Computed values

When Ta2NbVC3 (Cm) is calculated with DFT (PBEsol), the density of states within about 0.2 eV of the Fermi energy is 0.445 states/eV per atom.
When Zr3TiIn2C2 (P3m1) is calculated with WC, the density of states within about 0.2 eV of the Fermi energy is 0.296 states/eV per atom.
When Ag4In (R-3m) is calculated with BEEF-vdW, the density of states within about 0.2 eV of the Fermi energy is 0.300 states/eV per atom.
We ran DFT (PBEsol) on FeAl (R-3m) (remark: not the ground state) and found that its density of states within about 0.2 eV of the Fermi energy is 0.643 states/eV per atom, its avg. Fermi velocity vF is 4.032 10⁵ m/s, its spin polarization P close to the Fermi level is -38.09 %, its highest spin magnetic moment among all atomic sites is 1.983 μB and its relative energy vs. the Pnma polymorph is 117.0 meV/atom. Experiment gives FeAl (Pm-3m) an ordered moment of 0 μB (for Fe).
When IrNiCu2 (C2/m) (+1% equibiaxial strain in (100)) is calculated with DFT (PBEsol), the density of states within about 0.2 eV of the Fermi energy is 1.049 states/eV per atom, the avg. Fermi velocity vF is 2.696 10⁵ m/s, the E(ε) − E(0) is 3.582 meV/atom and the mean biaxial stress (tension positive) is 4.528 GPa.
We ran PBEsol+SOC on LaSb (lanthanum monoantimonide) (P4/mmm) (using the PuSb cell parameters) and found that its density of states within about 0.2 eV of the Fermi energy is 0.744 states/eV per atom.
When Co6AgCu (C2/m) is calculated with DFT (r2SCAN), the density of states within about 0.2 eV of the Fermi energy is 0.769 states/eV per atom, the spin polarization P close to the Fermi level is -69.27 % and the highest spin magnetic moment among all atomic sites is 1.982 μB.
We ran DFT-LDA on TiNi2Pt (P4/mmm) (remark: doubtful: the average over energy may be far from the value at the Fermi level itself, and can even change the other way) and found that its density of states within about 0.2 eV of the Fermi energy is 0.359 states/eV per atom.